We ran HSE06 on monoclinic lithium hydrogen selenide in Cc and found that its calculated widest gap near the Fermi level is 3.837 eV and its calculated gap between filled and empty levels is 3.837 eV.
When a neutral aluminum-on-indium antisite defect (Al_In) (site 2 of 2) in orthorhombic Al1 In3 P2 Sb2 in Amm2 (32-atom simulation cell) is calculated with r²SCAN, the calculated widest gap near the Fermi level is 0.416 eV and the calculated gap between filled and empty levels is 0.416 eV.
We ran r²SCANh on orthorhombic calcium metagermanate perovskite and found that its calculated widest gap near the Fermi level is 3.824 eV and its calculated gap between filled and empty levels is 3.824 eV.
When Ni substituting for Si (site 1 of 2) in BaSiO3 in R-3m (8.33% Ni) is calculated with HSE06, the calculated widest gap near the Fermi level is 3.079 eV and the calculated gap between filled and empty levels is 3.079 eV.
We ran r²SCAN on a neutral oxygen vacancy (Vac_O) (next to 1 Hf and 2 Ti) in orthorhombic Hf2 O8 Ti1 V1 in Pmmm (36-atom simulation cell) and found that its calculated widest gap near the Fermi level is 1.420 eV and its calculated gap between filled and empty levels is 0.000 eV.
When Ta2O5 in Cmmm is calculated with HSE06, the calculated widest gap near the Fermi level is 3.675 eV and the calculated gap between filled and empty levels is 3.675 eV. When Ta2O5 (phase not stated) is measured, the band gap is 4.0 eV.
When a substitutional vanadium impurity at the yttrium site in rhombohedral O6 Sc1 Y3 in R-3 (1 in every 12 substituted) is calculated with HSE06, the calculated widest gap near the Fermi level is 3.668 eV, the calculated gap between filled and empty levels is 3.668 eV, the net spin moment of the cell is 2 μB and the largest spin moment on one atom is 1.689 μB.
When trigonal Al1 As4 In5 P2 in P3m1 is calculated with DD-RSH-CAM, the calculated widest gap near the Fermi level is 0.859 eV and the calculated gap between filled and empty levels is 0.859 eV.
When a neutral oxygen vacancy (V_O) in monoclinic At2 H4 Mg1 O2 in C2/m (36-atom simulation cell) is calculated with HSE06, the calculated widest gap near the Fermi level is 3.638 eV and the calculated gap between filled and empty levels is 3.638 eV.
When a neutral O vacancy in PbB2ZrO6 in R-3 (30-atom cell) is calculated with HISS, the calculated widest gap near the Fermi level is 3.484 eV and the calculated gap between filled and empty levels is 3.484 eV.
We ran HSE06 on Mg2SiO4 in Fd-3m and found that its calculated widest gap near the Fermi level is 7.001 eV and its calculated gap between filled and empty levels is 7.001 eV. As measured, Mg2SiO4 (forsterite, Pnma) has a band gap of 8.7 eV (300 K, normal-incidence specular reflectance).
We ran r²SCAN on a substitutional niobium impurity at the tellurium site (Nb_Te) in a sheet of S4 Te1 Zr1 (1 in every 6 substituted) and found that its calculated widest gap near the Fermi level is 0.822 eV and its calculated gap between filled and empty levels is 0.339 eV.
We ran DD-r²SCANH on a substitutional chlorine impurity at the iodine site (Cl_I) in monoclinic ordered CsBr0.6I0.4 in C2/m (1 in every 6 substituted) and found that its calculated widest gap near the Fermi level is 6.720 eV and its calculated gap between filled and empty levels is 6.720 eV.
We ran HSE06 on a neutral phosphorus vacancy (V_P) (site 1 of 2) in trigonal As1 B3 P2 in P3m1 (24-atom simulation cell) (remark: doubtful: the cell, or its vacuum, may be too small for this result) and found that its calculated widest gap near the Fermi level is 1.680 eV, its calculated gap between filled and empty levels is 1.680 eV, its net spin moment of the cell is 1 μB and its largest spin moment on one atom is 0.339 μB.
When a neutral S interstitial in PdSnS4 in C2/m (36-atom cell) is calculated with DD-PBE0, the calculated widest gap near the Fermi level is 0.650 eV and the calculated gap between filled and empty levels is 0.650 eV.
We ran PBE0 on Mg2Ag4Ga2OF13 in Pm (far pair) and found that its calculated widest gap near the Fermi level is 2.424 eV and its calculated gap between filled and empty levels is 1.698 eV.
When β-magnesium molybdate in C2/m is calculated with RS-DDH, the calculated widest gap near the Fermi level is 6.753 eV and the calculated gap between filled and empty levels is 6.753 eV. When MgMoO4 (C2/m) is measured, the optical gap is 4.97 eV (the energy at which the edge's Urbach tails converge, from 100 to 500 K, by optical absorption, on a single crystal).
When a substitutional phosphorus impurity at the oxygen site (P_O) in cubic Fe1 O6 Sr2 Ta1 in Fm-3m (1 in every 24 substituted) is calculated with HSE06 (remark: not the ground state), the calculated widest gap near the Fermi level is 1.088 eV, the calculated gap between filled and empty levels is 1.088 eV, the net spin moment of the cell is 19 μB and the largest spin moment on one atom is 4.163 μB. Experiment gives Fe1 O6 Sr2 Ta1 (alloy, Pnma) a band gap of 2.08 eV (nanostructure, diffuse reflectance).
When tetragonal Be1 P4 Si2 Zn1 in I-4 is calculated with LDA, the calculated widest gap near the Fermi level is 1.204 eV and the calculated gap between filled and empty levels is 1.204 eV.
We ran LDA on a substitutional selenium impurity at the bromine site (Se_Br) (site 1 of 2) in rhombohedral Br12 Co1 Sc7 in R-3 (8.33% Se doping) and found that its calculated widest gap near the Fermi level is 1.018 eV and its calculated gap between filled and empty levels is 0.031 eV.
When tetradymite-type Sb2SeTe2 is calculated with HSE06+D3(BJ), the calculated widest gap near the Fermi level is 0.290 eV and the calculated gap between filled and empty levels is 0.290 eV. As measured, it has a band gap of 0.34 eV (296 K, optical transmission).
When a neutral potassium antisite on the rubidium site (site 1 of 3) in monoclinic Ag2KRb3P2 in Pm (cell size N_atoms = 32) is calculated with HISS, the calculated widest gap near the Fermi level is 1.975 eV and the calculated gap between filled and empty levels is 1.975 eV.
We ran HISS+SOC on a substitutional tellurium impurity at the selenium site (Te_Se) in orthorhombic Mo1 S6 Se2 W3 in Imm2 (1 in every 4 substituted) and found that its calculated widest gap near the Fermi level is 0.911 eV and its calculated gap between filled and empty levels is 0.911 eV.
When a substitutional arsenic impurity at the antimony site (As_Sb) in orthorhombic Al1 In1 P1 Sb1 in P2221 (6.25% As doping) is calculated with LC-ωPBE (remark: doubtful: differences from other cells or methods may come from unequal k-meshes, smearings or other settings), the calculated widest gap near the Fermi level is 5.396 eV and the calculated gap between filled and empty levels is 5.396 eV.